DFT results

Calculations on rhombohedral Hf5C2N3 (space group R-3m) with SCAN yield a volume per atom of 11.7 A^3/atom.
Calculations on rhombohedral ordered In0.5Al0.5 (space group R-3m) (at p = 4 GPa) with RPBE yield a near-Fermi-level density of states (DOS, window half-width ≈ 0.2 eV) of 0.409 states/eV per atom and an average Fermi velocity of 14.24 10⁵ m/s.
Calculations on rhombohedral ordered Nb0.5Ta0.5C (space group R-3m) with PBE yield a near-Fermi-level density of states (DOS, window half-width ≈ 0.2 eV) of 0.359 states/eV per atom.
Calculations on RhAl3 (space group Pm-3m) (-2% uniaxial strain along [111]) with PBEsol (remark: without LO-TO splitting) yield a maximum zone-center phonon frequency (no LO-TO splitting) of 382 cm-1.
Calculations on trigonal NbSSe (space group P-3m1) (P-3m1-ordered, unlike-pair fraction 15%) with PBE+D3(BJ) yield an E_f of -1.01 eV atom⁻¹.
Calculations on corundum-type In2O3 (space group R-3c) with LDA yield a volume per atom of 12.6 A^3/atom. Experimentally, In2O3 (R-3c) has a volume of 12.61 Å³/atom (diffraction).
Calculations on rhombohedral Sr2BiTaO6 (space group R-3) with LDA yield a hole conductivity effective mass (directional harmonic mean) of 0.464 m₀.
With PBEsol, we obtain for monoclinic In3Sn (space group Cm) an E_f of 0.08 eV atom⁻¹.
Calculations on tetragonal Sr2PbHfO6 (space group P4/mmm) (at p = 8 GPa) with HSE06@PBE yield a calculated E_gap of 2.24 eV.
With PBE, we obtain for monoclinic ordered In0.6Ga0.4As (space group Cm) (-3% (100) biaxial strain) a calculated E_gap of 0.00 eV.
Calculations on WMo2N3 (space group C2/m) with PET-MAD-S 1.6 (machine-learned potential) (remark: without LO-TO splitting) yield a maximum zone-center phonon frequency (no LO-TO splitting) of 599 cm-1.
With r2SCAN, we obtain for tetragonal Zr2Fe (+1.5% axial strain along [100] at fixed cross-section) (remark: without LO-TO splitting) a maximum zone-center phonon frequency (no LO-TO splitting) of 248 cm-1.
With PBE, we obtain for cotunnite-type SrH2 (space group Pnma) (-3.6% biaxial strain parallel to (001), zero out-of-plane strain) a calculated E_gap of 3.06 eV.
Calculations on RbAgI2 (space group P-3m1) (on the lattice of RbAgBr2) with PBEsol yield a hole conductivity effective mass (directional harmonic mean) of 0.618 m₀.
With PBEsol, we obtain for NbSiC2 (space group P3m1) (+1.5% uniaxial strain along [1-100]) a volume per atom of 12.2 A^3/atom.
With r²SCAN+D3(BJ), we obtain for hexagonal In2NP (space group P-6m2) a mass density of 4.613 g cm⁻³, an avg. NN distance rNN of 2.280 Å, an a of 3.948 Å, a cell parameter along the c axis of 7.322 Å and an average In-site bond length (3 nearest neighbors) of 2.280 Å.
With PBE, we obtain for trigonal ordered AlP0.5As0.5 (space group P3m1) (+3.6% biaxial strain parallel to (0001), zero out-of-plane strain) an energy difference ΔE with respect to the unstrained lattice of 30.51 meV/atom and an average in-plane stress (σxx + σyy)/2 (tensile > 0) of 5.715 GPa.
With MACE-MPA-0 (machine-learned potential), we obtain for cubic ordered InSb0.25As0.75 (space group P-43m) (+3% (001) biaxial strain) an energy difference ΔE with respect to the unstrained lattice of 8.170 meV/atom and an average in-plane stress (σxx + σyy)/2 (tensile > 0) of 1.383 GPa.
Calculations on trigonal Pt2TlS3 (space group P-3m1) (+1.5% (0001) biaxial strain) with PBE yield a volume per atom of 23.5 A^3/atom.
With MEAM (force field), we obtain for orthorhombic MnFeCo2Ni4 (space group Pmm2) (uniaxially strained by -2% along [100]) a volume per atom of 11.2 A^3/atom.
Calculations on WVO4 (space group Cmmm) (no spin) with PBE yield an a of 6.694 Å, a unit-cell edge length b of 6.849 Å, a cell parameter along the c axis of 2.770 Å, a mass density of 7.813 g cm⁻³ and an avg. NN distance rNN of 1.955 Å.
With HSE06, we obtain for hexagonal WSi2 a calculated E_gap of 0.46 eV. Measurements on WSi2 (hexagonal, P6222) find a band gap of 0.4 eV (film, from temperature dependence of resistivity, resistivity versus temperature).
Calculations on monoclinic TaNbO5 (space group Pm) (uniaxially strained by +2% along [001]) with optB88-vdW yield a calculated E_gap of 1.86 eV.
With PBE, we obtain for tetragonal AgZn2InSe4 (space group I-42m) (at p = 0.5 GPa) a hole conductivity effective mass (directional harmonic mean) of 0.134 m₀.